Calculated properties

Within DD-RSH-CAM, LiCaH3 (R-3c) is found to have a calculated energy gap of 4.32 eV.

Sr3Mg2Cu2P4 (P-3m1) was studied in DD-r²SCANH with spin-orbit coupling, where its calculated energy gap equals 1.06 eV.

tetragonal CdInAlSe₄ (I4̄) was studied in an optimally tuned hybrid with spin-orbit coupling, where its calculated energy gap equals 2.74 eV.

monoclinic PTeO₃F₃ (Cc) was studied in DD-r²SCANH with spin-orbit coupling, where its calculated energy gap equals 8.15 eV.

KSr2ScSe4 (Cmmm) was studied in DD-RSH-CAM with spin-orbit coupling, where its calculated energy gap equals 3.19 eV.

Within PBE, orthorhombic sodium cyanate (Pnma) is found to have a calculated energy gap of 4.24 eV.

tetragonal La₂CdTe₄ (I4̄2d) was studied in r²SCAN+rVV10, where its calculated energy gap equals 0.92 eV.

Within r²SCAN+U, rhombohedral CaCo₃V₄O₁₂ (R3̄) is found to have a calculated energy gap of 0.54 eV.

Sr4SiI4 (C2/m) was studied in HSE06, where its calculated energy gap equals 0.96 eV.

trigonal Zn₃In₂S₆ (P3m1) was studied in HSE06, where its calculated energy gap equals 1.03 eV. In experiments on Zn3In2S6 (P3m1), the band gap is 2.74 eV (powder, diffuse reflectance).

orthorhombic K₂Ni₃S₄ (Fddd) was studied in r²SCAN+rVV10, where its calculated energy gap equals 0.95 eV.

tetragonal AcAuUO₆ (I4̄) was studied in HSE06, where its calculated energy gap equals 3.27 eV.

monoclinic Hf₂Br₃Cl₃ (Cm) was studied in HSE06, where its calculated energy gap equals 1.05 eV.

orthorhombic InAl₂P₃ (Cmc2₁) was studied in HSEsol, where its calculated energy gap equals 2.46 eV.

Within HSE06, Ba2SbI (R-3m) is found to have a calculated energy gap of 1.50 eV.

Within HSE06, wurtzite-derived Zn₂PN₃ is found to have a calculated energy gap of 4.17 eV. Experimentally, Zn2PN3 (Cmc21) has a band gap of 3.7 eV (powder, diffuse reflectance).